Sr$_2$InVO$_6$ (space group Fm$\bar{3}$m) (sheared by +2.25% between the [110] and [001] axes) was studied in PW91, where its calculated smallest direct gap equals 1.773 eV. Within r2SCAN, ordered Ga$_{0.25}$In$_{0.75}$P (space group Cm) is found to have a calculated band gap of 1.1 eV. In the lab, Ga0.25In0.75P (P63mc) shows a band gap of 1.6 eV (nanostructure, 10 K, photoluminescence assigned to band-to-band emission). Ta$_3$VSe$_{10}$ (space group Pm) was studied in revPBE, where its density of states within about 0.4 eV of the Fermi level equals 0.556 states/eV per atom. Within PBE, NbBi (space group I4$_1$md) (-1.6% (001) biaxial strain) (remark: without LO-TO splitting) is found to have a highest zone-center phonon of 201 cm⁻¹. Within PET-OMAD-S (machine-learned potential), ordered Sn$_{0.5}$Si$_{1.5}$GeC (space group Pmm2) (-0.75% [010] uniaxial strain) (remark: doubtful: it relaxed to a cell whose proportions differ from the given one's by over 8%) is found to have an energy relative to the unstrained cell of 0.347 meV/atom and a uniaxial stress, positive in tension of -0.886 GPa. Within LDA, MnNbSi2 (space group P21) (+1.6% uniaxial strain along [010]) is found to have a calculated band gap of 0.0 eV. ordered Ta$_{0.5}$Nb$_{0.5}$C (space group P$\bar{6}$) was studied in optB88-vdW (remark: doubtful: it includes the strain energy of another functional's geometry), where its formation energy equals -0.2 eV per atom. zinc-blende indium phosphide (space group F$\bar{4}$3m) was studied in PET-OMat-S+D3(BJ) (machine-learned potential) (remark: without LO-TO splitting), where its highest zone-center phonon equals 296 cm⁻¹. As measured, it has a highest zone-centre phonon of 306.9 cm⁻¹ (zinc blende (B3), confocal micro-Raman). Ti$_6$TaVC$_4$ (space group Cm) (at a pressure of 3 GPa) was studied in LDA, where its density of states within about 0.4 eV of the Fermi level equals 0.656 states/eV per atom. Within GLLB-SC, SnSi$_2$O$_6$ (space group C222) is found to have an electron effective mass of 0.71 electron masses. Within PET-OMat-S+D3(BJ) (machine-learned potential), Cs2Cd3As2Se (space group P6/mmm) is found to have a formation energy of 0.2 eV per atom. Ba$_2$TiSnO$_6$ (space group Fm$\bar{3}$m) (at a pressure of 8 GPa) was studied in PBEsol, where its lattice constant a equals 7.986 Å, its density equals 7.005 g/cm³, its mean distance to the nearest neighbour equals 2.134 Å, its shortest distance from Ti to its first shell of neighbours equals 1.949 Å, its longest distance from Ti to its first shell of neighbours equals 1.949 Å and its change in volume equals -4.261 %. CuCrO$_2$ (cuprous chromite) (space group C2/m) (at a pressure of 10 GPa) was studied in RPBE, where its magnetic moment equals 0.0 μB per atom. RuNiAl$_2$ (space group Pmn2$_1$) was studied in MACE-MPA-0 (machine-learned potential) (remark: doubtful: it relaxed to a cell whose proportions differ from the given one's by over 8%), where its volume equals 14 Å³ per atom. Within r2SCAN, Na$_2$Re$_2$NiO$_7$ (space group Cmcm) is found to have a magnetic moment of 0.0 μB per atom. Within PBE, orthorhombic NbWTi2O8 (space group Imm2, #44) is found to have a lattice constant a of 6.725 Å, a lattice constant b of 6.786 Å, a lattice constant c of 5.934 Å, a density of 6.138 g/cm³, a mean distance to the nearest neighbour of 1.991 Å and a shortest distance from Ti to its first shell of neighbours of 1.984 Å. Na$_4$SiCS$_6$ (space group C2) was studied in PBEsol (remark: doubtful), where its lattice constant b equals 6.512 Å. Fe$_3$Co$_2$Pd (space group P4/mmm) was studied in optB88-vdW (remark: doubtful: it includes the strain energy of another functional's geometry), where its formation energy equals 0.0 eV per atom. Within PBE, Cs$_2$YAsSe (space group P$\bar{6}$m2) (+0.8% [11$\bar{2}$0] uniaxial strain) is found to have a volume of 48 Å³ per atom. Within optB88-vdW, Ta$_2$NbSi$_6$ (space group C222) is found to have a density of states within about 0.2 eV of the Fermi level of 0.346 states/eV per atom. TeMoO$_6$ (space group P4/mmm) (at a pressure of 10 GPa) was studied in PBE, where its lattice constant a equals 5.290 Å, its lattice constant c equals 3.743 Å, its density equals 5.065 g/cm³, its mean distance to the nearest neighbour equals 1.870 Å, its shortest distance from Mo to its first shell of neighbours equals 1.869 Å and its longest distance from Mo to its first shell of neighbours equals 1.871 Å. Zn$_7$S$_2$Se$_5$ (space group R3m) was studied in SevenNet-l3i5 (machine-learned potential), where its shear modulus (Hill average) equals 23.41 GPa, its Young's modulus (Hill average) equals 62.38 GPa, its elastic constant C11 equals 99.69 GPa, its elastic constant C12 equals 46.38 GPa, its elastic constant C13 equals 39.53 GPa and its elastic constant C33 equals 107.9 GPa. Hg$_2$PI (space group R3m) was studied in PBEsol, where its density of states within about 0.2 eV of the Fermi level equals 0.067 states/eV per atom. orthorhombic Sr2InVS6 (space group Pmm2, #25) was studied in PBEsol, where its volume equals 24 Å³ per atom. A sheet of GeBiSbSe4 was studied in rev-vdW-DF2, where its calculated band gap equals 0.8 eV. BaSnGe3O9 (space group P-6c2) (at 4 GPa) was studied in PBEsol, where its change in volume equals -3.643 %. LaYSc2O6 (space group Cm) (+1% biaxial strain in the (001) plane) was studied in LDA, where its longest distance from Sc to its first shell of neighbours equals 2.239 Å and its strain normal to the (001) plane equals -1.231 %. Within r2SCAN, Sn$_2$CGe (space group P$\bar{4}$m2) is found to have a volume of 22 Å³ per atom. β-PtAl (-0.75% (001) biaxial strain) was studied in PBE, where its volume equals 15 Å³ per atom. Cs$_2$NaGaF$_6$ (space group Fm$\bar{3}$m) was studied in PBE+D3(BJ), where its bulk modulus equals 39 GPa. Fe6PtGe (space group P4/mmm) (-2.4% uniaxial strain along [001]) was studied in r2SCAN, where its magnetic moment equals 2.0 μB per atom. Within PBE, wurtzite Si$_{0.5}$Ge$_{0.5}$ (+2% [1$\bar{1}$00] uniaxial strain) is found to have a lowest optical phonon at the zone centre (negative if imaginary) of 67.00 cm⁻¹.